DFT results

B2 CoFe (space group Pm-3m, No. 221) by EAM (force field) => atomic volume 11.4 Å^3/atom; vs experimental value: volume 11.66 Å³/atom (diffraction)
hexagonal BaHfS₃ (space group P6₃/mmc, No. 194) by DFT-PBE => atomic volume 25.7 Å^3/atom
trigonal BaK₂S₂ (space group P-3m1, No. 164), keeping the BaAg₂S₂ lattice by DFT (LDA) => elastic stiffness c11 112.8 GPa, elastic stiffness c12 110.5 GPa, elastic stiffness c13 112.5 GPa, elastic stiffness c33 110.6 GPa, elastic stiffness c44 26.73 GPa
HfVO4 (space group R-3m) by PET-OMat-S (machine-learned potential) => elastic stiffness c44 169.8 GPa, Poisson's ratio from the Hill-averaged bulk and shear moduli 0.306, polycrystalline longitudinal sound velocity 7.037 km/s, transverse elastic wave velocity in the polycrystal 3.717 km/s, Debye temperature ΘD from the average sound velocity 572.4 K
NiSe, sheet by DFT-PBEsol => lattice parameter along the a axis 3.797 Å, average nearest-neighbor distance 2.308 Å, geometric thickness (center to center of the outermost atoms) 2.625 Å, shortest center-to-vertex distance in the Ni coordination polyhedron 2.308 Å, distance from nickel to the furthest atom in its first coordination sphere 2.685 Å
rhombohedral ordered Ge₀.₂Si₀.₈ (space group R-3m, No. 166) by revTPSS => calculated direct band gap 1.377 eV
Mg2ZnO3 (space group P3m1), -0.8% biaxial strain in the (0001) plane by DFT-PBEsol => CBM effective mass 0.29 m_e
CrMnIr2B2 (space group Amm2) by DFT-PBE => lattice parameter along the a axis 2.946 Å, lattice parameter b 15.22 Å, cell length c 8.796 Å
tetragonal Ag₂Cu₅Mn₃ (space group P4/mmm, No. 123), (001) biaxial strain, ε = +0.8% by DFT (LDA) => net spin moment 1.05 μ_B/atom
rhombohedral ordered Sn₀.₁Ge₀.₉ (space group R3m, No. 160) by GFN1-xTB (tight binding) => wavenumber of the lowest-lying optical phonon at the Brillouin zone centre (negative if imaginary) 30.60 cm-1
rhombohedral F₄LiY (space group R-3m, No. 166) by DFT-PBE => wavenumber of the lowest-lying optical phonon at the Brillouin zone centre (negative if imaginary) -204.9 cm-1
Cs2LiScCl6 (space group R-3m) by DFT-PBE => directional harmonic mean hole mass ⟨1/mh*⟩⁻¹ 1.967 m_e
monoclinic Al₅C₆Zr (space group C2/m, No. 12), +4.5% [010]/[001] shear strain by DFT (LDA) => near-Fermi-level density of states (DOS, window half-width ≈ 0.4 eV) 0.519 states/eV per atom
alpha-O₈P₂Sr₃, [11-20] axis strained uniaxially by +2% by DFT-PBEsol => CBM effective mass 0.44 m_e
HfZr3N4 (space group C2/m), -1% uniaxial strain along [100] by DFT (r2SCAN) => lattice parameter along the a axis 10.62 Å, lattice parameter b 3.235 Å, cell length c 5.619 Å, density 8.882 g/cc, average nearest-neighbor distance 2.252 Å, shortest center-to-vertex distance in the Zr coordination polyhedron 2.281 Å
1T-Se₂Sn, +2% [1-100] uniaxial strain, lateral dimensions fixed by DFT (LDA) => calculated E_gap 0.15 eV; vs experimental value: unstrained Se2Sn (trigonal, P-3m1): band gap 0.97 eV